DFT results

At the DFT (PBE) level, As substituting for S in ZnS (Cmc21) (under -1% of biaxial strain in the (10-10) plane, 12.5% As) shows a lattice constant a of 3.808 Å, a lattice constant b of 6.798 Å, a lattice constant c of 6.244 Å, a mean distance from the doped site to its 4 nearest neighbours of 2.407 Å and a change in volume per atom of 1.219 %.
According to DFT (PBE), W₄BO (I-4m2) has a volume of 12.7 Å³/atom.
According to DFT (PBE), TiNbC (P3m1) (remark: doubtful: it includes the strain energy of another functional's geometry) has a formation energy of -0.58 eV/atom.
At the WC level, a (010) film of LaBO3 (about 8 Å thick, with S for the outermost O) shows an electron affinity of 3.03 eV.
When GaN (P63mc) is measured, the electron affinity is 4.11 eV. According to HSE06 hybrid DFT, the (001) face of rock salt gallium nitride (6.4 Å thick film) has an electron affinity of 4.60 eV.
According to r2SCAN meta-GGA, the (11-20) face of ordered Si₀.₅Ge₀.₂₅Sn₀.₂₅ (P3m1) (hydrogen-terminated film, 8.2 Å thick) has an ionization potential of 4.87 eV.
At the PET-OMat-S (machine-learned potential) level, the (0001) face of trigonal tellurium (P3₁21) (5.9 Å thick film) shows a surface energy of 0.18 J/m2.
In experiments on C (Fd-3m), the volume is 5.67 Å³/atom (diffraction). At the r2SCAN+rVV10 level, carbon (R-3m) shows a volume of 8.9 Å³/atom.
According to DFT (PBEsol), a (111) film of NiSi2 (about 9 Å thick, with W for the outermost Si) has a density of states within about 0.2 eV of the Fermi level of 0.878 states/eV per atom.
According to SCAN, ordered Cd₀.₅Hg₀.₅S₀.₅Se₀.₅ (R3m) (remark: doubtful: it includes the strain energy of another functional's geometry) has a formation energy of -0.46 eV/atom.
According to r2SCAN meta-GGA, the (0001) surface of Pt2Si3 (P63/mmc) (18.1 Å film) has a work function of 4.35 eV.
At the MACE-MPA-0 (machine-learned potential) level, the (001) face of ordered Hf₀.₅Ti₀.₅O₂ (P2/c) (7.7 Å thick film) shows a surface energy of 1.06 J/m2.